revPBE run on orthorhombic Li9Bi2Sb [Immm, #71] (remark: doubtful: it includes the strain energy of another functional's geometry) finished: mixing energy relative to Li3Sb and Li3Bi in the Fm-3m structure = 1.415 meV/atom
HSE06@PBE run on (10-10)-oriented 2H-silicon carbide surface [P63mc, #186], 5.4 Å film, hydrogen-capped finished: electron affinity χ = 1.21 eV
DFT (PBE) run on orthorhombic TaIrSi [Pnma, #62] finished: DOS within ~0.4 eV of E_F = 0.330 states/eV per atom
r2SCAN+rVV10 run on (010)-oriented orthorhombic TaNbAsP surface [Imm2, #44], 6.8 Å film finished: DOS within ~0.2 eV of E_F = 0.465 states/eV per atom
DFT (PBE) run on HfTaSe4 [C2/m], sheet, 1 layer finished: calculated band-gap energy = 0.00 eV
HSEsol run on orthorhombic H2CrO2 [Cmc21, #36], 2D sheet, 1 layer (remark: not the ground state) finished: valence band maximum below the vacuum level = 3.77 eV
DFT (PBE) run on trigonal Ta3NbSi4C8 [P3m1, #156] finished: lattice parameter a = 3.223 angstrom, cell length c = 22.02 angstrom
vdW-DF-cx run on L12 Fe3Pt [Pm-3m], (111) surface, 6.5 Å film finished: magnetization M = 2.28 Bohr magnetons per atom
DFT (PBEsol) run on tetragonal LaNi2P2 [I4/mmm, #139], S replacing P (S_P), 10% S (remark: doubtful: it relaxed to a cell whose proportions differ from the given one's by over 8%) finished: DOS within ~0.4 eV of E_F = 0.506 states/eV per atom
PBE+rVV10L run on cubic GeTe [Fm-3m], (100) surface, 12.0 Å film finished: electron affinity χ = 3.75 eV; vs experiment: GeTe (R3m): electron affinity 4.2 eV (2e+20 carriers per cm³, from Al-Al2O3-GeTe junction, tunnelling)
DFT (PBEsol) run on monoclinic Ge3Si3N8 [Pm, #6] finished: lattice parameter a = 7.813 angstrom, b = 2.994 angstrom, cell length c = 7.844 angstrom
PET-OMAD-S (machine-learned potential) run on tetragonal K3NaIn4Te8 [P422, #89] finished: formation energy per atom = -0.64 eV/atom
r2SCAN meta-GGA run on fluorite-type LuH2 [Fm-3m] finished: lattice parameter a = 4.992 angstrom; vs experiment: a = 5.033 Å (fluorite type)
r2SCAN meta-GGA run on tetragonal Hf4TiN5 [I4/mmm, #139], neutral N monovacancy (V_N) (next to 6 Hf), 50-atom cell finished: DOS within ~0.4 eV of E_F = 0.330 states/eV per atom
DFT (PBEsol) run on tetragonal ZrGeO4 (zirconium germanate) [I-4m2, #119], (100) surface plane, 5.7 Å film finished: electron affinity χ = 3.75 eV
MACE-MPA-0 (machine-learned potential) run on Co [Fm-3m] finished: isotropic shear modulus μ (Hill approximation) = 105.5 GPa, Hill-averaged Young's modulus = 270.4 GPa, C11 = 292.7 GPa, C12 = 162.9 GPa, C44 = 146.1 GPa, Poisson's ratio (Hill) = 0.281; vs experiment: Young's modulus 199.7 GPa (β (fcc), 298 K), C11 225 GPa (298 K), C12 160 GPa (298 K), C44 92 GPa (298 K), Poisson's ratio 0.337 (β (fcc), 298 K); Co (P63/mmc): shear modulus 76.5 GPa